DFT results

[DFT (PBEsol)] B2 rhodium aluminide in Pm-3m, cubic: bulk modulus = 212 GPa
[PET-OMat-S (machine-learned potential)] ordered AlP₀.₂As₀.₄Sb₀.₄ in R3m, rhombohedral: bulk modulus = 60 GPa
[SevenNet-l3i5 (machine-learned potential)] NiSnO3 in R3c: bulk modulus = 161 GPa
[MACE-MPA-0 (machine-learned potential)] Ti₄In₂CO in P-3m1, trigonal: bulk modulus = 137 GPa
[DFT (LDA)] TiS2 in P-3m1: bulk modulus = 51 GPa; vs measured: bulk modulus 45.9 GPa (by x-ray diffraction under pressure)
[PET-OMAD-S (machine-learned potential)] TaWMoAs3 in P-6m2: bulk modulus = 190 GPa
[DFT (PBEsol)] B2 CoFe in Pm-3m: bulk modulus = 215 GPa; vs measured: bulk modulus 188 GPa (300 K)
[DFT (PBE)] WO3 in P4/nmm: bulk modulus = 153 GPa; vs measured: WO3 (P21/c): bulk modulus 27 GPa
[PET-MAD-S 1.6 (machine-learned potential)] ordered Ge₁.₅Si₁.₅P₄ in C2, monoclinic: bulk modulus = 65 GPa
[PET-OMat-S (machine-learned potential)] TaIrV in Pnma, orthorhombic: bulk modulus = 222 GPa
[PET-OMAD-S (machine-learned potential)] ordered Sc₀.₅In₀.₅N in C2, monoclinic: bulk modulus = 179 GPa
[DFT (PBEsol)] L10 PdZn: bulk modulus = 168 GPa
[MACE-MPA-0 (machine-learned potential)] NbTa₂Si₆ in C222, orthorhombic: bulk modulus = 247 GPa
[DFT (PBE)] LaAs (lanthanum arsenide) in F-43m, cubic: bulk modulus = 42 GPa; vs measured: LaAs (Fm-3m): bulk modulus 92 GPa
[DFT (r2SCAN)] zinc-blende InSb in F-43m: bulk modulus = 42 GPa; vs measured: bulk modulus 46 GPa (zincblende)
[PET-OMat-S (machine-learned potential)] NaVOH₃ in P-1, triclinic (remark: not the ground state): bulk modulus = 42 GPa
[SevenNet-0 (machine-learned potential)] Ce₂ZrS₆ in P-3m1, trigonal: bulk modulus = 80 GPa
[DFT (PBEsol)] beta-cobalt aluminide: bulk modulus = 195 GPa; vs measured: bulk modulus 162 GPa (CsCl type)
[MACE-MPA-0 (machine-learned potential)] MgZn₆O₇ in C2/m, monoclinic: bulk modulus = 176 GPa
[SevenNet-l3i5 (machine-learned potential)] Ba2SrZr3O9 in Amm2: bulk modulus = 145 GPa
[DFT (PBEsol)] rock-salt LaTe in Fm-3m: bulk modulus = 62 GPa; vs measured: bulk modulus 60.6 GPa
[PET-MAD-S 1.6 (machine-learned potential)] Al₃As₂Sb in I-4m2, tetragonal: bulk modulus = 61 GPa
[DFT (PBE)] SnCoPF in P4/mmm: bulk modulus = 60 GPa
[PET-OMat-S (machine-learned potential)] LaBiAl₂O₆ in P4/mmm, tetragonal: bulk modulus = 190 GPa